Task: estimate the PBEsol result for the (100) surface of PbCd2S3 in Imm2 (4.2 Å film).
Answer: ionization potential 5.60 eV

Task: estimate the PW91 result for the (001) surface plane of karrooite (MgO5Ti2) (5.0 Å slab) (remark: doubtful: it includes the strain energy of another functional's geometry).
Answer: surface formation energy 1.14 J m-2

Task: estimate the PET-OMat-S (machine-learned potential) result for trigonal AlIn2NP2 in P3m1, #156.
Answer: G_Hill 35.73 GPa, VRH-averaged elastic modulus E 92.85 GPa, elastic tensor component C11 128.4 GPa, elastic tensor component C12 49.38 GPa, elastic tensor component C13 46.61 GPa and elastic tensor component C33 154.5 GPa

Task: estimate the HSE06@PBE result for the (11-20) surface plane of rhombohedral Ge3Si in R3m, #160 (8.0 Å thick hydrogen-passivated film).
Answer: CBM depth below vacuum 3.12 eV

Task: estimate the rigid-ion Morse (force field) result for MgGeO3 in C2/m.
Answer: mean atomic volume 11.1 Å^3/atom
Experimentally, MgGeO3 (C2/c) has a volume of 10.88 Å³/atom (293 K, diffraction).

Task: estimate the PBEsol result for the (110) surface plane of tetragonal HfN2Zr in P4/mmm, #123 (4.5 Å slab).
Answer: surface formation energy 1.70 J m-2

Q: What does PBEsol give for SrTiO2Se in P4mm?
A: The a-axis lattice constant is 3.825 angstrom and the lattice parameter c is 5.874 angstrom.

Task: estimate the PW91 result for the (0001) surface plane of trigonal Nb2Ru9Ta in P-3m1, #164 (6.7 Å slab).
Answer: workfunction 4.45 eV

Task: estimate the PBEsol result for TiWCr2C2 in P4mm (remark: without LO-TO splitting).
Answer: highest-frequency Γ mode without LO–TO splitting 730 cm⁻¹

Q: What does PBEsol give for the (11-20) surface plane of trigonal Al2MgSi2 in P-3m1, #164 (8.1 Å slab)?
A: The workfunction is 4.28 eV.

Q: What does PET-OMAD-S (machine-learned potential) give for a neutral silicon antisite on the germanium site (Si_Ge) (next to 3 Si and 1 Sn) in rhombohedral Ge2SiSn in R3m, #160 (28-atom supercell, referenced to the pure elements)?
A: The E_f is 0.14 eV.

Task: estimate the r²SCAN result for aluminum incorporated on the iron sublattice (Al_Fe) in tetragonal FeZr2 (sublattice concentration 1/8).
Answer: mean density of states in a window of roughly ±0.4 eV centred on EF 0.970 states/eV per atom

Q: What does LAK give for hexagonal AlCu in P63/mmc, #194?
A: The mean density of states in a window of roughly ±0.4 eV centred on EF is 0.202 states/eV per atom.

Task: estimate the LDA result for the (11-20) surface plane of trigonal PtSeTe in P3m1, #156 (3.9 Å slab) (remark: doubtful: it includes the strain energy of another functional's geometry).
Answer: surface formation energy 0.81 J m-2

Q: What does PBEsol give for a neutral gallium vacancy (V_Ga) in trigonal As5GaIn5Sb in P3m1, #156 (48-atom supercell)?
A: The calculated HOMO-LUMO gap is 0.000 eV.

Q: What does PBEsol give for the (010) surface plane of monoclinic InPt4Sb in C2/m, #12 (5.9 Å slab)?
A: The mean density of states in a window of roughly ±0.2 eV centred on EF is 0.626 states/eV per atom.

Q: What does PBEsol give for fluorine incorporated on the oxygen sublattice (F_O) in rutile IrO2 (sublattice concentration 1/16)?
A: The a-axis lattice constant is 4.503 angstrom, the lattice parameter c is 3.173 angstrom, the ⟨d⟩ from the doped site to its 3 NNs is 2.075 angstrom and the relative change in volume per atom is 1.081 %.

Task: estimate the PBEsol result for the (100) surface plane of tetragonal C2La in I4/mmm, #139 (7.8 Å slab).
Answer: surface formation energy 1.17 J m-2

Task: estimate the PBEsol result for tetragonal GeLaNi2Si in I4mm, #107.
Answer: mean atomic volume 16.4 Å^3/atom

Task: estimate the PBE+D3(BJ) result for a 2D slab of Bi2Sb2SeTe5 (remark: doubtful).
Answer: CBM depth below vacuum 4.24 eV

Q: What does rev-vdW-DF2 give for a 2D slab of orthorhombic ClOV in Pmmn, #59 (1L)?
A: The workfunction is 5.36 eV.

Task: estimate the RPBE result for a neutral Au-on-Pd antisite in L12 PdAu3 in Pm-3m (32-atom cell).
Answer: mean density of states in a window of roughly ±0.4 eV centred on EF 0.329 states/eV per atom

Q: What does PBE give for the (0001) surface plane of trigonal Ir2Ru in P-3m1, #164 (6.7 Å slab)?
A: The average nearest-neighbor distance is 2.654 angstrom, the film thickness t from the outermost nuclear positions is 4.279 angstrom and the separation of the closest pair of atoms is 2.654 angstrom.

Q: What does PBE give for bismuth incorporated on the tellurium sublattice (Bi_Te) (site 1 of 4) in triclinic SSb4SeTe4 in P1, #1 (sublattice concentration 1/12)?
A: The calculated HOMO-LUMO gap is 0.000 eV.